DFT results

When Ni3Ag3Sn2 [Pmm2, #25] is calculated with MACE-MPA-0 (machine-learned potential) (remark: without LO-TO splitting), the highest-frequency Γ mode without LO–TO splitting is 184 cm⁻¹.

When WN2 [P63/mmc] (+2.4% uniaxial strain along [0001]) is calculated with DFT-PBE (remark: without LO-TO splitting), the highest-frequency Γ mode without LO–TO splitting is 1001 cm⁻¹.

We ran DFT (r2SCAN) on ordered AlAs0.5Sb0.5 [P4/mmm, #123] (at 4 GPa) (remark: without LO-TO splitting) and found that its highest-frequency Γ mode without LO–TO splitting is 307 cm⁻¹.

When ordered Ga0.2Al0.8P [I-4m2, #119] (+1% biaxial strain in the (001) plane) is calculated with DFT-PBE (remark: without LO-TO splitting), the highest-frequency Γ mode without LO–TO splitting is 459 cm⁻¹.

We ran PBE+D4 on AgCuCl2 [P3m1] (at 4 GPa) (remark: doubtful: it relaxed to a cell whose proportions differ from the given one's by over 8%; without LO-TO splitting) and found that its highest-frequency Γ mode without LO–TO splitting is 333 cm⁻¹.

When GeSi5 [I-4m2, #119] (at 2 GPa) is calculated with DFT-PBEsol (remark: without LO-TO splitting), the highest-frequency Γ mode without LO–TO splitting is 507 cm⁻¹.

When a sheet of PbSe is calculated with DFT (LDA) (remark: without LO-TO splitting), the highest-frequency Γ mode without LO–TO splitting is 209 cm⁻¹.

When LaLuAl2O6 [R32, #155] is calculated with DFT-PBE (remark: without LO-TO splitting), the highest-frequency Γ mode without LO–TO splitting is 728 cm⁻¹.

When ZnTiO3 [Imma, #74] is calculated with rigid-ion Morse (force field) (remark: without LO-TO splitting), the highest-frequency Γ mode without LO–TO splitting is 840 cm⁻¹.

We ran PET-OMat-S (machine-learned potential) on ordered InSb0.25P0.75 [P-43m, #215] (+1.6% biaxial strain in the (001) plane) (remark: without LO-TO splitting) and found that its highest-frequency Γ mode without LO–TO splitting is 278 cm⁻¹.

We ran EAM (force field) on ZrTi2 [P6/mmm] (+1.5% biaxial strain in the (0001) plane, other dimensions held) (remark: without LO-TO splitting) and found that its highest-frequency Γ mode without LO–TO splitting is 253 cm⁻¹.

When Ga2AlP3 [P3m1, #156] (+2% biaxial strain in the (0001) plane, other dimensions held) is calculated with GFN1-xTB (tight binding) (remark: without LO-TO splitting), the highest-frequency Γ mode without LO–TO splitting is 366 cm⁻¹.

When Y2AsPO8 [I-42d, #122] is calculated with MACE-MPA-0 (machine-learned potential) (remark: without LO-TO splitting), the highest-frequency Γ mode without LO–TO splitting is 1076 cm⁻¹.

When Cu3TeS3Cl [R3m, #160] (+3% biaxial strain in the (0001) plane) is calculated with DFT-PBEsol (remark: without LO-TO splitting), the highest-frequency Γ mode without LO–TO splitting is 326 cm⁻¹. As measured, unstrained Cu3TeS3Cl (R3m) has a highest zone-centre phonon of 359 cm⁻¹ (powder, Raman).

We ran DFT-PBEsol on LaScO3 [R-3c, #167] (remark: without LO-TO splitting) and found that its highest-frequency Γ mode without LO–TO splitting is 690 cm⁻¹.

When epsilon-FeSi (-3% uniaxial strain along [001]) is calculated with DFT (r2SCAN) (remark: without LO-TO splitting), the highest-frequency Γ mode without LO–TO splitting is 510 cm⁻¹. When unstrained FeSi (cubic, P213) is measured, the highest zone-centre phonon is 466 cm⁻¹ (single crystal, 20 K, infrared reflectivity with Kramers-Kronig analysis).

We ran DFT-PBEsol on ordered Ta0.5Nb0.5Sb [Imm2, #44] (remark: without LO-TO splitting) and found that its highest-frequency Γ mode without LO–TO splitting is 240 cm⁻¹.

When a sheet of C (+1.2% biaxial strain in its plane) is calculated with DFT-PBEsol (remark: without LO-TO splitting), the highest-frequency Γ mode without LO–TO splitting is 1515 cm⁻¹.

We ran MACE-MPA-0 (machine-learned potential) on Pb3ZrHf2O9 [Cmm2, #35] (remark: without LO-TO splitting) and found that its highest-frequency Γ mode without LO–TO splitting is 718 cm⁻¹.

We ran PET-OMAD-S+D3(BJ) (machine-learned potential) on InGaSeTe [R3m, #160] (+1.5% biaxial strain in the (0001) plane, other dimensions held) (remark: without LO-TO splitting) and found that its highest-frequency Γ mode without LO–TO splitting is 245 cm⁻¹.

When CuO [P42/mmc, #131] (+1% biaxial strain in the (001) plane) is calculated with DFT (LDA) (remark: without LO-TO splitting), the highest-frequency Γ mode without LO–TO splitting is 569 cm⁻¹. Measurements on unstrained CuO (monoclinic (tenorite), C2/c) find a highest zone-centre phonon of 625 cm⁻¹ (powder, 300 K, Raman spectroscopy).

When WTi2SnS8 [C2/m] is calculated with PET-MAD-S 1.6 (machine-learned potential) (remark: without LO-TO splitting), the highest-frequency Γ mode without LO–TO splitting is 388 cm⁻¹.

We ran DFT-PBEsol on ordered Cd0.5Hg0.5Te [P-4m2, #115] (-1% uniaxial strain along [100]) (remark: without LO-TO splitting) and found that its highest-frequency Γ mode without LO–TO splitting is 148 cm⁻¹.

We ran PET-MAD-S 1.6+D3(BJ) (machine-learned potential) on Sc5InN6 [C2/m, #12] (remark: without LO-TO splitting) and found that its highest-frequency Γ mode without LO–TO splitting is 665 cm⁻¹.